According to r²SCAN, ThCr2Si2-type TlCo2Se2 [No. 139] has a largest atomic moment of 2.17 μB, a magnetisation of 0.00 T, a size of the spin polarisation at Fermi level of 0.0 % and a lead of parallel spins over the best other order of -9 meV per magnetic atom. Experimentally, it has an ordered moment of 0.46 μB (for Co, incommensurate helical structure, moments in ab-plane, neutron diffraction).
At the r²SCAN+rVV10 level, Tl2CuMnFeS4 [No. 93] shows a largest altermagnetic splitting of 0.34 eV, a mean altermagnetic splitting of 0.043 eV and a lead of the best altermagnetic order over the best other of 2.5 meV per magnetic atom.
At the r²SCAN level, copper chromium oxide (CuCr2O4) [No. 109] shows a largest atomic moment of 2.30 μB and a magnetisation of 0.00 T. Measurements on CuCr2O4 (Fddd) find an ordered moment of 2.61 μB (for Cr, 2 K, neutron powder diffraction). Measurements on CuCr2O4 (spinel) find a saturation moment per atom of 0.071 μB.
According to r²SCAN+U, manganese vanadium oxide (MnV2O7) [No. 5] has an energy of formation of -2.13 eV per atom.
According to r²SCAN, Na3Cr4O8 [R-3m] has an energy of formation of -2.21 eV per atom.
According to GGA-PBEsol, potassium nickel beryllium arsenide (KNi4BeAs2) [No. 123] has an energy of formation of -0.23 eV per atom.
At the HSE level, strontium tantalum oxide (Sr4Ta2O9) [No. 150] shows a calculated least direct gap of 5.72 eV, a density of 6.32 g/cm³ and an energy above competing phases of 21 meV/atom.
At the r²SCAN level, rubidium sodium tin oxide (RbNa3SnO3) [No. 148] shows a volume of 22.6 Å³ per atom.
According to r²SCAN+U, KCrHfO4 [Pm] has a net moment of 0.00 μB per atom.
At the r²SCAN level, intermetallic GdCu3Ga2 [No. 65] shows a density of 8.63 g/cm³, an energy above competing phases of -8 meV/atom, a cohesive energy of 3.96 eV/atom and a states at Fermi level of 0.36 per eV per atom.
According to r²SCAN+rVV10, rubidium sodium platinum carbide (RbNa3Pt2C4) [No. 6] has a volume of 20.1 Å³ per atom.
At the r²SCAN+rVV10 level, cadmium vanadium oxide (CdV2O6) [No. 64] shows a calculated least direct gap of 3.02 eV.